DFT results

With LDA, we obtain for B₅As₂P₃ [R3m] a volume of 12.1 Å³ per atom.

With PET-OMAD-S (machine-learned potential), we obtain for Ag₂CuSbS₄ [I4̄2m] a volume of 21.6 Å³ per atom.

With r2SCAN, we obtain for Al5AgS8 [F-43m] a volume of 18.5 Å³ per atom.

With PBEsol, we obtain for SrPb3S4 [Cmmm] a volume of 26.0 Å³ per atom.

With r2SCAN+D3(BJ)-ATM, we obtain for Ca₃Ga₂O₆ [I4/mmm] (at 3 gigapascals) a volume of 11.9 Å³ per atom.

With PET-OMAD-S (machine-learned potential), we obtain for LiYS₂ [R3̄m] a volume of 19.6 Å³ per atom.

With r2SCAN, we obtain for Mo₄Cu₃Pt [Fmm2] a volume of 14.0 Å³ per atom.

With PET-OMAD-S (machine-learned potential), we obtain for BAl4AsSb4 [R3m] a volume of 26.0 Å³ per atom.

With LDA, we obtain for In₅AlAs₃Bi₃ [P3m1] a volume of 31.0 Å³ per atom.

Calculations on Ga4B2As3Sb3 [P3m1] with HSE06 yield a volume of 22.7 Å³ per atom.

Calculations on Rb₃Au₂I [Immm] with r2SCAN yield a volume of 45.2 Å³ per atom.

With PET-OMat-S (machine-learned potential), we obtain for ordered Cd₀.₅Zn₀.₅S [P4̄m2] (at 1 gigapascals) a volume of 22.7 Å³ per atom.

With vdW-DF3-opt2, we obtain for ordered In₀.₅Al₀.₅Sb [Pmn2₁] a volume of 32.4 Å³ per atom.

Calculations on W₃NbGeSi₇ [P4mm] with PBEsol yield a volume of 13.8 Å³ per atom.

Calculations on SrBeSbH [P3m1] with r2SCAN+rVV10 yield a volume of 19.0 Å³ per atom.

As measured, unstrained CdTe (F-43m) has a volume of 34.01 Å³/atom (diffraction). With bond-order (force field), we obtain for wurtzite CdTe [P63mc] (-0.5% uniaxial strain along [0001]) a volume of 34.0 Å³ per atom.